MnSi3C2N2 in P-4m2 by DFT-r2SCAN → calculated band gap 1.70 eV
HfRbF5 in P-1 by PBE0 → calculated band gap 9.64 eV
LiIn2S4 in Fd-3m by DFT-r2SCAN → calculated band gap 0.00 eV
Ta3Al2CoSr6O18 in Immm by r²SCAN+rVV10 → calculated band gap 2.11 eV
WCuBa2O6 in I4/mmm by r²SCAN+U → calculated band gap 2.06 eV
TaO2Br in P6/mmm by DD-RSH-CAM with spin-orbit coupling → calculated band gap 4.68 eV
Be2LaB3O8 in Cc by HSE06 with spin-orbit coupling → calculated band gap 7.24 eV
HgCu2GeSeS3 in Cm by DFT-HSE06 → calculated band gap 0.94 eV
TiPtBa2O6 in Fm-3m by DFT-r2SCAN → calculated band gap 1.27 eV
Rh2Co4O9 in P-3c1 by DFT-HSE06 → calculated band gap 2.71 eV
rutile MnO2 by DFT-HSE06 → calculated band gap 2.20 eV; vs experiment: band gap 0.26 eV (powder)
SnY2Te4 in P4/mmm by DFT-HSE06 → calculated band gap 0.00 eV
anatase-type SnO2 by DFT-r2SCAN → calculated band gap 2.33 eV; vs experiment: SnO2 (P42/mnm): band gap 3.6 eV (n-type)
InMgPbNaSe4 in Imma by DFT-HSE06 → calculated band gap 0.26 eV
CuBF5 in P2_1/c by r²SCAN+U+rVV10 → calculated band gap 3.40 eV
GaHg2AgTe4 in I-42m by HSE06+D3 → calculated band gap 0.73 eV